Computed values

* Na1 S1 Sb1 Se1 (R3m): HSE06 calculated energy gap 1.14 eV
* Li2 Se4 Sn1 Th1 (P2/m), -2% biaxial strain in the (001) plane: HSE06 calculated energy gap 1.14 eV
* As3 Ga3 In1 N1 (Pm), +3.6% uniaxial strain along [001], other dimensions held: r²SCAN+D3(BJ)-ATM calculated energy gap 0.00 eV
* Tl2Ga2Se3Te (R3m), +2.4% biaxial strain in the (0001) plane, other dimensions held: HSE06+D3(BJ) calculated energy gap 0.31 eV
* Ca1 Pb3 Se4 (Cmmm): HSE06 calculated energy gap 1.02 eV
* Ba1 Nb2 O6 (C2/m), -2.4% uniaxial strain along [001], other dimensions held: HSE06 calculated energy gap 5.00 eV; vs observed: unstrained Ba1 Nb2 O6 (C2221): band gap = 3.77 eV (powder, diffuse reflectance)
* Ga1 In1 S1 Se2 (Cc): HSE06 calculated energy gap 2.46 eV
* C1 Hf3 N3 Nb1 (Pm-3m): PBEsol+DMFT calculated energy gap 0.00 eV
* monoclinic CaGe<sub>2</sub>O<sub>5</sub>: HSE06 calculated energy gap 4.64 eV
* Ag1 Cl4 Cu3 (I-42m), -0.8% biaxial strain in the (001) plane: HSEsol calculated energy gap 2.10 eV
* ordered Mg<sub>0.5</sub>Zn<sub>0.5</sub>Y (Fm-3m): HSE06 calculated energy gap 0.00 eV
* Ge1 Sc1 (Pnma): HSE06 calculated energy gap 0.00 eV
* GaS (Pnnm), +2% uniaxial strain along [100], other dimensions held: HSE06 calculated energy gap 2.53 eV; vs observed: unstrained GaS (phase not stated): band gap = 2.5 eV (indirect, bulk)
* Hf2Zn2Sn (Cmmm): LDA calculated energy gap 0.00 eV
* As2 Au1 Ba2 Cu1 (Amm2): LDA calculated energy gap 0.00 eV
* VAlO3 (R-3): HSE06 (remark: doubtful) calculated energy gap 2.42 eV
* As1 Ba1 Cl1 Sr1 (R3m): GLLB-SC calculated energy gap 2.96 eV
* Al4 As6 In3 Sb1 (Cm): evGW@r²SCAN calculated energy gap 1.39 eV
* Cr1 Ge4 (Im-3m): HSE06 calculated energy gap 0.00 eV
* Er2SbO2 (I4/mmm): LDA+U calculated energy gap 0.00 eV
* cubic BAs (F-43m), +2.25% shear strain between [110] and [001]: GAM calculated energy gap 1.34 eV; vs observed: unstrained BAs (zincblende, F-43m): band gap = 1.82 eV
* Ag1 Ga1 Se4 Zn2 (I-42m), +2.4% uniaxial strain along [110], other dimensions held: HSE06 calculated energy gap 1.68 eV
* Ba4 Cu1 Pt2 Sb4 Zn1 (Imm2), -1% uniaxial strain along [001]: HSE06 calculated energy gap 0.00 eV
* Au3 Zn1 (I4/mmm): HSE06 calculated energy gap 0.00 eV